formula & space group & system & theory & remark & result & experiment \\
\hline
Zr$_{4}$RuRh(101) slab & P4/mmm & film thickness 15.6 Å & DFT-r2SCAN & - & density of states within about 0.2 eV of the Fermi energy 0.821 states/eV per atom & - \\
Fr3Bi & - & (110) film, about 10 Å thick, with Na for the outermost Fr & DFT-HSE06 & doubtful & density of states within about 0.2 eV of the Fermi energy 0.483 states/eV per atom & - \\
GaAlAs2 & P-3m1 & (11-20) surface, 11.2 Å film & r2SCAN+rVV10+SOC & doubtful: it includes the strain energy of another functional's geometry & surface energy γ 0.6 J/m^2 & - \\
TiMo3Ga2C2 & P3m1 & Mn substituting for Mo (site 2 of 3), 1 in 12 & DFT-PBEsol & - & a-axis lattice constant 3.022 Å; cell length c 13.06 Å; mean distance between the dopant and its 3 nearest neighbours 1.995 Å; ΔV$_{atom}$/V$_{atom}$ -0.649 % & - \\
Hf$_{6}$IrSb$_{2}$ & P31m & neutral missing Hf atom (13-fold site), 27-atom supercell, elemental reference states & SevenNet-0 (machine-learned potential) & - & defect formation enthalpy ΔH$_{f}$ 1.6 eV & - \\
Ni$_{4}$Cu$_{3}$Al & Pmm2 & Hg dopant on an Al site, substituted fraction x = 1/4 & DFT-PBEsol & - & substitution energy 2.1 eV & - \\
antiferrodistortive STO & - & - & DFT-PBEsol & - & single-crystal elastic constant C44 46.19 GPa; ν$_{H}$ 0.311; polycrystalline longitudinal sound velocity 7.450 km/s; S-wave velocity of the polycrystalline material 3.901 km/s; θ$_{D}$ from elastic constants 570.6 K & Debye temperature = 513 K (single crystal, calorimetric, low-temperature specific heat); SrTiO3 (Pm-3m): Poisson's ratio = 0.236; SrTiO3 (perovskite, Pm-3m): transverse speed of sound = 4.77 km/s (isotropic aggregate); SrTiO3 (perovskite, cubic, Pm-3m): longitudinal speed of sound = 8.029 km/s (298 K, Hill average of single-crystal constants, ultrasonic pulse) \\
HgC$_{4}$N$_{2}$H$_{4}$Br$_{2}$ & C2/m & neutral missing N atom, cell size N$_{atoms}$ = 26 & DFT (LDA) & - & calculated largest spacing between adjacent energy levels near the Fermi level 1.986 eV; calculated HOMO-LUMO energy gap ΔE$_{HL}$ 0.065 eV & - \\
Si7C4Ge3 & P1 & B substituting for C (site 1 of 4), 1 in 8 & DFT-HSE06 & - & substitution energy -0.4 eV & - \\
CaGe2P2 & R-3m & sheet, 2 layers & TM & doubtful & electron work function 3.9 eV & - \\
Sr$_{2}$PdGa$_{3}$(11$\bar{2}$0) slab & P$\bar{6}$m2 & film thickness 8.7 Å & PET-MAD-S 1.6 (machine-learned potential) & - & surface energy γ 1.0 J/m^2 & - \\
Ca$_{4}$LaB$_{3}$O$_{10}$ & Cm & S dopant on an O site (site 2 of 6), substituted fraction x = 1/20 & DFT-HSE06 & - & a-axis lattice constant 8.436 Å; b-axis length 15.83 Å; cell length c 3.686 Å; mean separation between the doped site and its nearest neighbour (NN) 1.839 Å; ΔV$_{atom}$/V$_{atom}$ 3.666 % & - \\
In$_{5}$Cl$_{3}$I$_{2}$(100) slab & C2/m & film thickness 6.3 Å & DFT-r2SCAN & - & conduction band minimum below the vacuum level 2.8 eV & - \\
Ni$_{3}$Pt$_{3}$Al$_{2}$ & Fmmm & - & optB88-vdW & - & density of states within about 0.4 eV of the Fermi energy 0.814 states/eV per atom; spin polarization near E$_{F}$ -18.72 %; largest local magnetic moment (spin contribution) 0.358 μ_B & - \\
Ti$_{2}$MoGe$_{6}$ & C222 & - & HSE12 & - & calculated VBM–CBM gap 0.0 eV & - \\
RbCaSb(100) slab & P4/nmm & film thickness 16.0 Å & vdW-DF3-opt2 & - & calculated VBM–CBM gap 0.9 eV & - \\